[r²SCAN0] ZnCr2O4 in Fd-3m (remark: without LO-TO splitting): maximum zone-center phonon frequency (no LO-TO splitting) = 724 cm-1 [expt.: highest zone-centre phonon 688 cm⁻¹ (cubic spinel, single crystal, 300 K, Raman scattering)]
[r²SCAN+rVV10] cubic perovskite potassium cobalt trifluoride (remark: without LO-TO splitting): maximum zone-center phonon frequency (no LO-TO splitting) = 456 cm-1 [expt.: highest zone-centre phonon 422.9 cm⁻¹ (infrared reflectivity fit)]